Calculated properties

[DFT (PBEsol)] rorisite (CaFCl) (P4/nmm), at 2.5 GPa: static dielectric constant = 9.3
[RPBE+U] CuSr2O2I2, isolated sheet (remark: doubtful): density of states within about 0.2 eV of the Fermi level = 0.143 states/eV per atom
[MEAM (force field)] rocksalt titanium mononitride (Fm-3m), +2% equibiaxial strain in (110): lowest optical phonon at the zone centre (negative if imaginary) = 484.8 cm⁻¹
[DFT (PBE)] orthorhombic titanium palladium silicide (Ti2PdSi3) (C222): density of states within about 0.4 eV of the Fermi level = 0.757 states/eV per atom
[DFT (PBEsol)] zinc-blende AlAs (F-43m), +1% biaxial strain in the (001) plane, other dimensions held (remark: doubtful: the result may have an error that comes from the set-up or the analysis): electron effective mass = 0.33 m_e [experiment: unstrained AlAs (F-43m): electron mass = 0.71 m_e (low temperature)]
[DFT-LDA] trigonal titanium molybdenum nitride (TiMo2N3) (P-3m1): density of states within about 0.4 eV of the Fermi level = 0.401 states/eV per atom
[EAM (force field)] orthorhombic Ag-Ta-W compound AgTaW2 (Cmm2) (remark: without LO-TO splitting): highest zone-center phonon = 211 cm-1
[DFT (PBEsol)] tetragonal ZnO (zinc(II) oxide) (P4_2/mnm), +2% equibiaxial strain in (001): volume = 12.6 Å³/atom [experiment: unstrained ZnO (P63mc): volume = 11.80 Å³/atom (diffraction)]